DFT results

Within r²SCAN, the Zr$_2$Co$_3$Ge$_4$ (101) surface (space group Cmce, no. 64) (treated as non-magnetic) is found to have a WF of 4.35 eV.

Within r²SCAN, interstitial F in Hf2AuN (space group P63/mmc) is found to have a binding energy of a single interstitial F atom of 2.41 eV, a volume occupied by a single inserted F atom of 13.1 Å^3 and a Δμ$_{tot}$ of the cell upon incorporation of a single F atom of 0.00 μB.

Within r2SCAN+rVV10, Cu$_2$HgSnTeSe$_3$ (space group Cm, no. 8) is found to have a crystallographic density D$_x$ of 6.57 g/cm^3, a signed distance to the hull of all other phases (positive above) of 31 meV per atom and a cohesive energy per atom of 3.14 eV per atom.

the Ge$_3$Sb$_4$O$_{12}$ (321) surface (space group I$\bar{4}$3d, no. 220) was studied in r²SCAN (remark: may be polar), where its E$_{surf}$ equals 0.88 J m-2.

orthorhombic calcium zirconium trioxide was studied in r²SCAN, where its crystallographic density D$_x$ equals 4.62 g/cm^3, its signed distance to the hull of all other phases (positive above) equals -20 meV per atom and its cohesive energy per atom equals 6.85 eV per atom. When it is measured, the density is 4.621 g/cm³ (perovskite type, X-ray cell volume).

the DyTaN$_2$ (011) surface (space group Pnma, no. 62) was studied in r²SCAN, where its E$_{surf}$ equals 1.96 J m-2.

BaCu2Se2 (space group Pnma) was studied in HSE06+D3, where its cell volume per atom equals 20.6 A^3/atom. In experiments on BaCu2Se2 (Pnma), the volume is 21.78 Å³/atom (diffraction).

Within DD-RSH-CAM with spin-orbit coupling, Cu2MoO4 (space group Fddd) is found to have a computed E$_g$^dir − E$_g$ (DD-RSH-CAM) of 0.03 eV.

Within r²SCAN, InAlBi$_2$ (space group I$\bar{4}$2d, no. 122) is found to have a bulk modulus B$_0$ of 40 GPa.

A H interstitial (H$_{\mathrm{i}}$) in Hf$_3$AlC$_2$ MAX phase was studied in r²SCAN, where its binding energy of a single interstitial H atom equals 0.36 eV, its volume occupied by a single inserted H atom equals -0.9 Å^3 and its Δμ$_{tot}$ of the cell upon incorporation of a single H atom equals 0.00 μB.

Within r2SCAN+rVV10, Ba2Hg5Sn3 (space group Ibam) is found to have a net magnetic moment μ of 0.00 Bohr magnetons per atom.

A neutral O vacancy in La4MgTi3O12 (space group P-1) was studied in r²SCAN, where its net magnetic moment of the vacancy supercell relative to the pristine supercell equals 0.00 μB.